At the r²SCAN linear response, Monte Carlo level, LiNbO3-type ScFeO3 (R3c, no. 161) shows a linear-response Néel temperature TN of 632 K. As measured, ScFeO3 (R3c) has a Néel temperature of 545 K.
According to r²SCAN linear response, Monte Carlo, Sr3V2H2O5 (Immm) has a linear-response Néel temperature TN of 234 K.
According to r²SCAN linear response, Monte Carlo, Pd2KF6 (R-3, no. 148) (transition: Néel) has a linear-response Néel temperature TN of 485 K.
According to r²SCAN linear response, Monte Carlo, Tc2TiBa3O9 (P-3m1, no. 164) has a linear-response Néel temperature TN of 489 K.
According to r²SCAN linear response, Monte Carlo, SrYFeO4 (Pmma) has a linear-response Néel temperature TN of 568 K.
According to r²SCAN+U linear response, Monte Carlo, zinc-blende CoO (transition: Néel) has a linear-response Néel temperature TN of 54 K. Measurements on CoO (rocksalt, Fm-3m) find a Néel temperature of 291 K (bulk, approximate).
At the r²SCAN linear response, Monte Carlo level, FeRbTe2 (I-4m2, no. 119) shows a linear-response Néel temperature TN of 416 K.
According to r²SCAN linear response, Monte Carlo, α-Fe2O3 has a linear-response Néel temperature TN of 1043 K. In experiments on it, the Néel temperature is 956 K (α, Mössbauer spectroscopy).
At the r²SCAN linear response, Monte Carlo level, RaV2F6 (P63/mmc) (transition: Néel) shows a linear-response Néel temperature TN of 162 K.
At the r²SCAN linear response, Monte Carlo level, VTiO3 (R-3, no. 148) shows a linear-response Néel temperature TN of 468 K.
At the r²SCAN linear response, Monte Carlo level, cubic CuLaO3 shows a linear-response Néel temperature TN of 648 K.
According to r²SCAN linear response, Monte Carlo, FeRbF4 (P4/mmm, no. 123) (transition: Néel) has a linear-response Néel temperature TN of 289 K. In the lab, FeRbF4 (phase not stated) shows a Néel temperature of 133 K (single crystal, Mössbauer spectroscopy).
At the r²SCAN linear response, Monte Carlo level, Fe2SmBaO5 (P4/mmm, no. 123) shows a linear-response Néel temperature TN of 562 K.
According to r²SCAN linear response, Monte Carlo, K2ReBr2Cl4 (I4/mmm) (transition: Néel) has a linear-response Néel temperature TN of 24 K.
According to r²SCAN linear response, Monte Carlo, Tc2Ba3O7 (I4/mmm, no. 139) has a linear-response Néel temperature TN of 567 K.
At the r²SCAN linear response, Monte Carlo level, Fe4KAsTe3 (Amm2, no. 38) shows a linear-response Néel temperature TN of 656 K.
At the r²SCAN linear response, Monte Carlo level, RuKO3 (R-3, no. 148) (transition: Néel) shows a linear-response Néel temperature TN of 394 K.
According to r²SCAN linear response, Monte Carlo, CuBiO3 (R3c, no. 161) has a linear-response Néel temperature TN of 596 K.
At the r²SCAN linear response, Monte Carlo level, CoNi4O5 (I4/m, no. 87) shows a linear-response Néel temperature TN of 384 K.
According to PBE+U linear response, Monte Carlo, PtCo2S3 (P-4m2, no. 115) (transition: Néel) has a linear-response Néel temperature TN of 190 K.
According to r²SCAN linear response, Monte Carlo, FeKO2 (I-42d, no. 122) has a linear-response Néel temperature TN of 982 K. Experiment gives FeKO2 (Pbca) a Néel temperature of 983 K.
According to r²SCAN linear response, Monte Carlo, FeCsO2 (Ima2, no. 46) has a linear-response Néel temperature TN of 1056 K.
At the r²SCAN linear response, Monte Carlo level, NaNiF3 (Pm-3m) shows a linear-response Néel temperature TN of 334 K. In experiments on NaNiF3 (cubic perovskite-related), the Néel temperature is 149 K (neutron diffraction).
According to r²SCAN linear response, Monte Carlo, MgCoH3 (Pnma) (transition: Néel) has a linear-response Néel temperature TN of 939 K.
According to r²SCAN linear response, Monte Carlo, PbOs2O6 (R32) has a linear-response Néel temperature TN of 782 K.
At the r²SCAN linear response, Monte Carlo level, chalcopyrite FeAgSe2 (I-42d, no. 122) shows a linear-response Néel temperature TN of 750 K.
According to r²SCAN linear response, Monte Carlo, SnFeCsS3 (Fmm2, no. 42) has a linear-response Néel temperature TN of 525 K.
At the r²SCAN linear response, Monte Carlo level, BeMnBaP2 (P42/mmc, no. 131) shows a linear-response Néel temperature TN of 625 K.
At the r²SCAN linear response, Monte Carlo level, MnLuRbSe3 (Cmcm, no. 63) shows a linear-response Néel temperature TN of 120 K.
According to r²SCAN linear response, Monte Carlo, FeMnRbF6 (Pmmm, no. 47) has a linear-response Néel temperature TN of 401 K.
At the r²SCAN linear response, Monte Carlo level, TlPdBr3 (Cmcm) (transition: Néel) shows a linear-response Néel temperature TN of 292 K.
At the r²SCAN linear response, Monte Carlo level, CoRbCl3 (P4/mmm, no. 123) shows a linear-response Néel temperature TN of 338 K. In experiments on CoRbCl3 (P63/mmc), the Néel temperature is 28 K (by Mössbauer spectroscopy).